DFT results

At the SCAN level, Sb2S2Se (R-3m) shows an electron effective mass m* of 0.19 mₑ.
According to DFT-PBEsol, MgCdZn4Se6 (Cm) has an electron effective mass m* of 0.10 mₑ.
At the GFN1-xTB (tight binding) level, tungsten diselenide (P-6m2) (at 8 GPa) shows a calculated minimum direct band gap of 1.602 eV. As measured, WSe2 (P63/mmc) at ambient pressure has a smallest direct gap of 1.69 eV (0 K, reflectance of the A exciton).
At the DFT-r2SCAN level, TiMnIrNi (P42/mmc) (at the lattice parameters of TiMnIrRu) shows a mean nearest-neighbor separation of 2.639 Å and a mean Ni-site bond distance (CN = 8) of 2.639 Å.
At the PET-OMat-S (machine-learned potential) level, ZrRhPdAg (Pmmm) shows a G_VRH of 73.45 GPa, a VRH-averaged elastic modulus E of 191.3 GPa, a VRH Poisson's ratio of 0.302, a speed of sound (longitudinal, polycrystalline) of 5.036 km/s, a polycrystalline transverse sound velocity of 2.682 km/s and a ΘD (elastic) of 349.7 K.
At the DFT-HSE06 level, MgYAu2 (Amm2) shows a speed of sound (longitudinal, polycrystalline) of 3.344 km/s, a polycrystalline transverse sound velocity of 1.549 km/s and a ΘD (elastic) of 185.5 K.
At the PBEsol+DMFT level, ruthenium monoboride (P-6m2) (at 6 GPa) shows a calculated band gap of 0.00 eV.
At the evGW@r²SCAN level, beta-trilithium phosphate (Pmn21) (uniaxial strain ε = -3% along [100]) shows a calculated minimum direct band gap of 10.30 eV. As measured, unstrained Li3PO4 (Pnma) has an optical gap of 8.37 eV (single crystal, 78 K, optical absorption edge at K = 100 cm-1).
At the MACE-MPA-0 (machine-learned potential) level, Mn3Ag4In (I4/mmm) (remark: not the ground state) shows a G_VRH of 17.49 GPa, a VRH-averaged elastic modulus E of 48.74 GPa, an elastic stiffness constant C11 of 110.2 GPa, an elastic stiffness constant C12 of 45.41 GPa, an elastic stiffness constant C13 of 81.59 GPa and an elastic stiffness constant C33 of 87.70 GPa.
According to PBEsol+DMFT, HfCrRuAl (F-43m) ((111) biaxial strain, ε∥ = +2.4%, ε⊥ = 0) has a maximum dynamically screened moment of a d shell in the paramagnetic state of 3.196 Bohr magnetons and a largest instantaneous d-electron local moment of 3.474 Bohr magnetons.
According to DFT-HSE06, Ni3AuInBi (P-6m2) has a softest optical mode frequency at q = 0 (negative if unstable) of -51.47 1/cm.
According to DFT-r2SCAN, ordered Ti0.75Zr0.25O2 (P-42m) (remark: without LO-TO splitting) has a highest optical phonon frequency at Γ of 790 1/cm.
At the DFT-PBEsol level, K2CdCl2Br2 (I4/mmm) shows an electron effective mass m* of 0.44 mₑ.
According to DFT-HSE06, BaSrSn4 (P2/m) has a density of states within about 0.2 eV of the Fermi energy of 0.048 states/eV per atom.
At the DFT (LDA) level, CaMg2Ir (Cmcm) (+1% biaxial strain in the (001) plane, other dimensions held) shows a calculated band gap of 0.00 eV.
At the SevenNet-l3i5 (machine-learned potential) level, Hf8Ni4As3P (Cm) ((001)-plane biaxial strain: +1.5%) shows an energy difference ΔE with respect to the unstrained lattice of 3.592 meV/atom and a mean in-plane stress σ∥ (positive = tensile) of 2.238 GPa.
According to HLE17, Sr2CrTaO6 (Fm-3m) (FM ordering) has a magnetic moment per atom of 0.30 μ_B/atom.
According to DFT-r2SCAN, Sc8AsP3Te4 (R-3m) (on the lattice of Sc8AsP3Se4) has a calculated band gap of 0.00 eV.
At the BEEF-vdW level, CaMn2O5 (Pmmn) (at the lattice parameters of CaV2O5) shows a magnetic moment per atom of 0.75 μ_B/atom.
At the DFT-r2SCAN level, Al4Zr2C5 (R-3m) (uniaxial strain ε = +0.5% along [1-100]) shows a mean ε_trans of -0.105 %.
According to LAK, Hf6AlGaN (F-43m) (remark: doubtful: it includes the strain energy of another functional's geometry) has a heat of formation of -0.54 eV/atom.
According to DFT-r2SCAN, Zr5Bi (Cmmm) has a density of states within about 0.2 eV of the Fermi energy of 1.042 states/eV per atom.
At the GW (G₀W₀@r²SCAN) level, Ag3SO3F3 (R3) shows a calculated band gap of 2.15 eV.
At the HSE06+D3 level, C10H5Cl2NO2 (P-1) (remark: doubtful) shows an electron effective mass m* of 6.11 mₑ.
According to rVV10, L12 UIn3 (remark: not the ground state) has a bulk modulus K of 63 GPa.
According to SevenNet-0 (machine-learned potential), LiNdSe2 (R-3m) has a G_VRH of 14.04 GPa, a VRH-averaged elastic modulus E of 37.62 GPa, an elastic stiffness constant C11 of 68.17 GPa, an elastic stiffness constant C12 of 32.00 GPa, an elastic stiffness constant C13 of 24.87 GPa and an elastic stiffness constant C33 of 55.85 GPa.
According to DFT-r2SCAN, Ga6AlN3As4 (R3m) (on the lattice of In6AlN3As4) has a density of states within about 0.4 eV of the Fermi energy of 0.353 states/eV per atom.
According to PET-OMat-S (machine-learned potential), Sc2Mg3Ge (Pm) has a bulk modulus K of 50 GPa.
At the mBJ level, Be8CoIrAl2 (P-4m2) (at 6 GPa) shows a calculated minimum direct band gap of 0.649 eV.
At the EAM (force field) level, TaMo15 (Pm-3m) ((001)-plane biaxial strain: +0.5%) shows a cell volume per atom of 15.8 Å^3/atom.
At the MACE-MPA-0 (machine-learned potential) level, NaO2Br (C2/c) (remark: without LO-TO splitting) shows a highest optical phonon frequency at Γ of 678 1/cm.
At the DFT-r2SCAN level, RhIrAl (Fmmm) shows a density of states within about 0.2 eV of the Fermi energy of 0.538 states/eV per atom.